DFT results

r²SCAN+rVV10 gives SnH₆C₂P₂O₆ in No. 159 a K0 of 14 GPa.
r²SCAN gives zirconium silicon sulfide in No. 129 a K0 of 133 GPa. Measurements on ZrSiS (P4/nmm) find a bulk modulus of 141 GPa (tetragonal PbFCl-type, high-pressure synchrotron XRD).
r²SCAN+rVV10 gives a (101̄)-oriented surface of Sr₇Ge₂Te₃ in No. 12 an ionization potential of 2.60 eV.
r²SCAN gives Ba3PtO4 in Cmm2 a crystallographic density Dx of 7.43 g/cm3, an energy relative to competing phases of 42 meV/atom and a crystal binding energy relative to isolated atoms of 5.19 eV/atom.
r²SCAN gives MoSnO₄ in No. 62 a cell volume per atom of 17.7 Å^3/atom.
r²SCAN+rVV10 gives Cs₄AsO₃ in No. 164 a formation energy from the elements of -1.48 eV/atom.
r²SCAN+rVV10 gives Na5InC12(BH4)2 in P21/m an elongation of the Wulff shape of 1, an ECS flatness of 5.14, a Wulff area ratio A_{hkl}/A_total for the dominant form of 72 %, an area-weighted mean surface energy from the Wulff construction of 0.56 J/m², a formation energy E_f of 5 nm NPs of -0.074 eV/atom and an equilibrium morphology sphericity of 0.60.
r²SCAN+rVV10 predicts that a (101̄1)-oriented surface of ordered Hg₀.₂₅Cd₀.₇₅Te₂ in No. 148 has an E_surf of 0.32 J/m².
r²SCAN+rVV10 gives a (100)-oriented surface of Cu3Ti-type SnCu₃ a work function φ of 4.73 eV.
r²SCAN+rVV10 predicts that V₅CuBiAg₅Cs₁₂Te₂₄ in No. 22 has a crystallographic density Dx of 5.13 g/cm3, an energy relative to competing phases of 52 meV/atom and a crystal binding energy relative to isolated atoms of 3.14 eV/atom.
r²SCAN gives Ga₅FeY₁₇GdO₃₆ in No. 8 (remark: the magnetic order is undecided) a magnetization M of 0.03 μB/atom.
r²SCAN gives RhRuB₂ in No. 187 a formation energy from the elements of -0.32 eV/atom.
r²SCAN gives a (101)-oriented surface of NiCaGe in No. 62 (no spin) an E_surf of 0.68 J/m².
a learned potential, on a structure that the potential relaxed and DFT didn't predicts that YAg₅F₈ in No. 82 has a MLIP-relaxed volume (no DFT relaxation) of 13.45 Å^3/atom, an E_f (MLIP energy and geometry, not DFT-relaxed) of -2.016 eV/atom and a MLIP energy above competing phases (MLIP-relaxed structure, no DFT relaxation) of 11 meV/atom.
r²SCAN+rVV10 gives CsIn2Te4 in P-1 a formation energy from the elements of -0.62 eV/atom.
r²SCAN gives a (112̄0)-oriented surface of In₆Au₄K in No. 187 an E_surf of 0.57 J/m².
r²SCAN gives CoTiGe in No. 216 (remark: the magnetic order is undecided) a magnetization M of 0.33 μB/atom.
r²SCAN predicts that Bi₂Pd in No. 58 has a crystallographic density Dx of 10.86 g/cm3, an energy relative to competing phases of 14 meV/atom, a crystal binding energy relative to isolated atoms of 3.09 eV/atom and a total density of states (TDOS) at EF of 0.42 per eV per atom. In experiments on Bi2Pd (froodite, C2/m), the density is 11.5 g/cm³ (synthetic, measured).
HSE06 with spin-orbit coupling gives AlZnHgCuTe₄ in No. 7 a difference between the direct and fundamental band gaps (HSE06+SOC) of 0.00 eV and a SOC-induced band gap narrowing (HSE06) of 0.25 eV.
r²SCAN predicts that a (130)-oriented surface of Hf₃Th₂GaN₃ in No. 63 has an E_surf of 1.51 J/m².
r²SCAN gives Zr25Ge6N8Te4 in C2/m a formation energy from the elements of -1.25 eV/atom.
HSE06 predicts that Ta₂NaCs₂As₄O₁₂Cl in No. 203 has a computed bandgap energy of 4.35 eV.
r²SCAN+rVV10 predicts that a (201̄)-oriented surface of tantalum oxide triiodide in No. 11 has an E_surf of 0.12 J/m².
r²SCAN gives a (0001)-oriented surface of ScBe₄Te₆ in No. 164 a work function φ of 6.32 eV.
r²SCAN gives Rh₂Cs₃Se₄ in No. 15 a maximum on-site magnetic moment of 0.25 Bohr magnetons, a saturation magnetization of 0.00 T and an energy advantage of parallel spin alignment over the best alternative arrangement of -5 meV per magnetic atom.
r²SCAN predicts that Sr3SbBO3 in P63/mmc has a crystallographic density Dx of 4.35 g/cm3, an energy relative to competing phases of -56 meV/atom and a crystal binding energy relative to isolated atoms of 5.42 eV/atom.
r²SCAN gives the (102) surface of LaCuS2 in P21/c an E_surf of 0.48 J/m².
r²SCAN+rVV10 gives Ag₂GeSeS₂ in No. 36 a formation energy from the elements of -0.26 eV/atom.
r²SCAN gives the (001) surface of Ni5Cu12O in P-4m2 an E_surf of 0.17 J/m².
r²SCAN+rVV10 predicts that a neutral vacant Zn site in Zn₁₅SiSe₆S₁₀ in No. 160 (Zn-rich) has a formation enthalpy of 0.11 eV.
r²SCAN predicts that Cd₃V₁₄C₇ in No. 160 has a formation energy from the elements of -0.47 eV/atom.
r²SCAN gives FeDySi in No. 129 (remark: 4f moments left out) a maximum on-site magnetic moment of 2.34 Bohr magnetons, a saturation magnetization of 0.00 T, a spin polarization ratio at the Fermi energy (absolute value) of 0.00 % and an energy advantage of parallel spin alignment over the best alternative arrangement of -18 meV per magnetic atom. Experimentally, it has a saturation moment per atom of 1.73 μB (PbFCl type).